* CsCdBi (space group No. 129), shear strain of +5.4% between the [100] and [001] directions: DFT (PBEsol) lowest optical phonon frequency at Γ (imaginary shown as negative) 24.01 cm-1
* CaGaH5 (space group No. 4), (001)-plane biaxial strain: +1%: hybrid DFT (HSE06) lowest optical phonon frequency at Γ (imaginary shown as negative) 63.65 cm-1
* lithium gallium disulfide (space group No. 115): PET-MAD-S 1.6+D3(BJ) (machine-learned potential) lowest optical phonon frequency at Γ (imaginary shown as negative) 121.0 cm-1, lattice thermal conductivity (κxx + κyy + κzz)/3 at 300 K 30.20 W/mK, lattice thermal conductivity perpendicular to the c axis at 300 K 37.59 W/mK, lattice thermal conductivity in the c direction at 300 K 15.42 W/mK, average lattice thermal conductivity of the isotopically pure crystal at 300 K 31.42 W/mK [expt.: LiGaS2 (Pna21): thermal conductivity 10.06 W/(m K) (along c, 296.6 K, laser flash)]
* LiRhS2 (space group No. 164): PET-OMat-S (machine-learned potential) lowest optical phonon frequency at Γ (imaginary shown as negative) 168.8 cm-1, lattice thermal conductivity (κxx + κyy + κzz)/3 at 300 K 9.223 W/mK, lattice thermal conductivity perpendicular to the c axis at 300 K 12.91 W/mK, lattice thermal conductivity in the c direction at 300 K 1.851 W/mK, average lattice thermal conductivity of the isotopically pure crystal at 300 K 9.314 W/mK
* Mg2Hg4Se5S (space group No. 8): SevenNet-l3i5 (machine-learned potential) lowest optical phonon frequency at Γ (imaginary shown as negative) 24.30 cm-1
* CdHg3Te4 (space group No. 121), at 3 GPa: Stillinger-Weber (force field) lowest optical phonon frequency at Γ (imaginary shown as negative) 56.40 cm-1
* LaCu4In (space group No. 216), (001)-plane biaxial strain: +2%: DFT (r2SCAN) lowest optical phonon frequency at Γ (imaginary shown as negative) 94.96 cm-1
* PbGaAlSe4 (space group No. 125): hybrid DFT (HSE06) lowest optical phonon frequency at Γ (imaginary shown as negative) 14.48 cm-1
* SnSi3 (space group No. 164), at 4.5 GPa: DFT (PBEsol) lowest optical phonon frequency at Γ (imaginary shown as negative) 43.76 cm-1, lattice thermal conductivity (κxx + κyy + κzz)/3 at 300 K 29.38 W/mK, lattice thermal conductivity perpendicular to the c axis at 300 K 34.93 W/mK, lattice thermal conductivity in the c direction at 300 K 18.28 W/mK, average lattice thermal conductivity of the isotopically pure crystal at 300 K 31.49 W/mK
* Au2SbAsS4 (space group No. 1): DFT (r2SCAN) lowest optical phonon frequency at Γ (imaginary shown as negative) 33.04 cm-1, average high-frequency dielectric constant 8.039, orientationally averaged refractive index in the long-wavelength limit 2.835
* SnSc4Se7 (space group No. 164): r²SCAN+rVV10 lowest optical phonon frequency at Γ (imaginary shown as negative) 16.58 cm-1
* Li5H4F (space group No. 166): DFT (r2SCAN) lowest optical phonon frequency at Γ (imaginary shown as negative) 140.5 cm-1, average high-frequency dielectric constant 3.298, orientationally averaged refractive index in the long-wavelength limit 1.816, extraordinary minus ordinary refractive index -0.068
* Li7O2I3 (space group No. 139): vdW-DF3-opt1 lowest optical phonon frequency at Γ (imaginary shown as negative) 55.79 cm-1
* hexagonal diamond elemental tin (space group No. 194): DFT (PBEsol) (remark: metallic, and in good metals electrons carry most of the heat; the lattice part leaves out scattering by electrons, so may be too high) lowest optical phonon frequency at Γ (imaginary shown as negative) 26.33 cm-1, lattice thermal conductivity (κxx + κyy + κzz)/3 at 300 K 14.74 W/mK, lattice thermal conductivity perpendicular to the c axis at 300 K 14.69 W/mK, lattice thermal conductivity in the c direction at 300 K 14.84 W/mK, average lattice thermal conductivity of the isotopically pure crystal at 300 K 15.49 W/mK [expt.: Sn (white, I41/amd): thermal conductivity 0.67 W/(cm K), or 67 W/(m K) (300 K); Sn (β (white tin), I41/amd): thermal conductivity 0.759 W/(cm K) (single crystal, in the basal plane, 273.2 K), thermal conductivity 0.527 W/(cm K) (single crystal, along c, 273.2 K)]
* BaCaOSe (space group No. 186), fixed BaCaOS cell: BEEF-vdW lowest optical phonon frequency at Γ (imaginary shown as negative) 49.83 cm-1
* strontium silicofluoride (space group No. 225): DFT (LDA) lowest optical phonon frequency at Γ (imaginary shown as negative) -27.78 cm-1, average high-frequency dielectric constant 1.838, orientationally averaged refractive index in the long-wavelength limit 1.356, extraordinary minus ordinary refractive index 0.000